DFT results

rev-vdW-DF2 run on AsSbSr2Zn in P21/m, no. 11 finished: volume per atom = 31.4 A^3/atom
vdW-DF3-opt1 run on ordered Hf0.75Zr0.25N in Cmmm, no. 65 finished: volume per atom = 11.6 A^3/atom
BEEF-vdW run on tetragonal Ni3Ta finished: volume per atom = 12.5 A^3/atom [observed: volume 12.26 Å³/atom (diffraction)]
r2SCAN+D3(BJ) run on magnesium gold gallium selenide (Mg2AuGaSe4) in I-42m, no. 121, under 4 GPa pressure finished: volume per atom = 23.5 A^3/atom
SCAN+rVV10 run on NiIr2 in P-3m1 finished: volume per atom = 12.6 A^3/atom
HISS run on Ti4AlAsN2 in P-6m2 finished: volume per atom = 12.7 A^3/atom
DFT (r2SCAN) run on MnP-type IrSi in Pnma, no. 62 finished: volume per atom = 14.1 A^3/atom [observed: volume 13.99 Å³/atom (diffraction)]
GFN1-xTB (tight binding) run on hcp Ru in P63/mmc, -3% uniaxial strain along [11-20] finished: volume per atom = 13.8 A^3/atom [observed: unstrained Ru (P63/mmc): volume 13.55 Å³/atom (diffraction)]
DFT (r2SCAN) run on zinc titanium nitride (ZnTiN2) in I-42d, no. 122, ε_biax = +1.5% in the (001) plane finished: volume per atom = 12.1 A^3/atom
PET-OMat-S (machine-learned potential) run on AgInSSe in I212121 finished: volume per atom = 27.0 A^3/atom
MACE-MPA-0 (machine-learned potential) run on La3NiAg2 intermetallic in P4/mmm, no. 123 finished: volume per atom = 26.1 A^3/atom
PET-MAD-S 1.6 (machine-learned potential) run on Cs2CaGeCl6 in Fm-3m finished: volume per atom = 30.8 A^3/atom
DFT (PBEsol) run on ordered In0.5Ga0.5As0.25P0.5Sb0.25 in P2, no. 3, under 2 GPa pressure finished: volume per atom = 24.6 A^3/atom
PET-OMAD-S (machine-learned potential) run on MgPb4S3SeTe in Cm, no. 8 finished: volume per atom = 26.2 A^3/atom
DFT (PBEsol) run on In2SeI4 in I4/mmm finished: volume per atom = 38.1 A^3/atom
PET-MAD-S 1.6 (machine-learned potential) run on Pb3C2Ge in Cm finished: volume per atom = 22.6 A^3/atom
DFT (PBEsol) run on magnesium tantalum carbide (MgTa3C) in Pm-3m, no. 221 finished: volume per atom = 15.9 A^3/atom
PET-OMat-S (machine-learned potential) run on cadmium zinc sulfide (CdZn2S3) in Cc, no. 9, under 8 GPa pressure finished: volume per atom = 19.9 A^3/atom
DFT (PBEsol) run on cesium rubidium tungsten bromide (Cs2RbWBr6) in Fm-3m, no. 225 finished: volume per atom = 36.7 A^3/atom
PET-OMAD-S (machine-learned potential) run on HgIn2Se2Te2 in P2, no. 3 finished: volume per atom = 31.6 A^3/atom
DFT (r2SCAN) run on sodium strontium lead chloride (Na2SrPbCl6) in R3, no. 146 finished: volume per atom = 28.6 A^3/atom
DFT (r2SCAN) run on Al2B4N3P3 in C222, no. 21, -1.5% axial strain in the [100] direction finished: volume per atom = 10.2 A^3/atom
BEEF-vdW run on CrS in P63/mmc (remark: not the ground state) finished: volume per atom = 16.4 A^3/atom [observed: volume 14.81 Å³/atom (diffraction)]
MS0 run on V2Cr3 in I4/mmm, -0.5% biaxial strain in the (110) plane finished: volume per atom = 11.8 A^3/atom